First-principles data

Q: What does DFT (LDA) give for FeCoNi2 [P4/mmm]?
A: The density of states within about 0.4 eV of the Fermi level is 0.946 states/eV per atom, the spin polarisation near the Fermi level is -37.55 % and the largest spin moment on one atom is 2.600 μB.

Task: estimate the DFT-PBEsol result for Mo [Im-3m].
Answer: density of states within about 0.4 eV of the Fermi level 0.666 states/eV per atom, shear modulus (Hill average) 128.9 GPa, Young's modulus (Hill average) 335.2 GPa, elastic constant C11 498.1 GPa, elastic constant C12 170.7 GPa and elastic constant C44 109.8 GPa
In experiments on Mo (Im-3m), the shear modulus is 119.49 GPa (298 K), the Young's modulus is 324 GPa (wire), the C11 is 450 GPa (bcc), the C12 is 176 GPa (bcc) and the C44 is 109 GPa (body-centered cubic, quoted earlier experiment).